{"formula": "C6H6N2O2Te", "sg": "P-1, triclinic", "case": "ε_biax = +1% in the (001) plane", "xc": "r2SCAN+D3(BJ)", "volume [Å³/atom]": 11.5}
{"formula": "Pb2Bi2Te5", "sg": "P-3m1, trigonal", "xc": "r2SCAN+rVV10", "volume [Å³/atom]": 34.0}
{"formula": "tin dibromide (SnBr2)", "sg": "P-3m1, trigonal", "xc": "r2SCAN+rVV10", "volume [Å³/atom]": 33.8}
{"formula": "CuSi2", "sg": "Fm-3m", "xc": "DFT-LDA", "volume [Å³/atom]": 14.4}
{"formula": "Pd2In3", "sg": "P-3m1, trigonal", "case": "ε_biax = -2.4% in the (0001) plane", "xc": "r2SCAN meta-GGA", "volume [Å³/atom]": 19.4}
{"formula": "SrLaN", "sg": "P4/nmm, tetragonal", "xc": "optB88-vdW", "volume [Å³/atom]": 29.3}
{"formula": "Cd4Zn2S3Te3", "sg": "Cm, monoclinic", "case": "ε_biax = +0.5% in the (001) plane", "xc": "HSE06 hybrid DFT", "volume [Å³/atom]": 28.1}
{"formula": "Cs2MoCl4IBr", "sg": "I4mm, tetragonal", "xc": "MACE-MPA-0 (machine-learned potential)", "volume [Å³/atom]": 38.0}
{"formula": "Co3Pt5", "sg": "Pmm2, orthorhombic", "xc": "DFT (PBEsol)", "volume [Å³/atom]": 13.6}
{"formula": "wolfram (W)", "sg": "Fd-3m, cubic", "experiment": "W (Im-3m): volume 15.85 Å³/atom (298 K, diffraction)", "xc": "BEEF-vdW", "volume [Å³/atom]": 16.9}
{"formula": "ordered Ge0.125Si0.875", "sg": "I-42m, tetragonal", "xc": "r2SCAN meta-GGA", "volume [Å³/atom]": 20.4}
{"formula": "PbCa3O4", "sg": "Pm-3m, cubic", "xc": "SevenNet-l3i5 (machine-learned potential)", "volume [Å³/atom]": 15.2}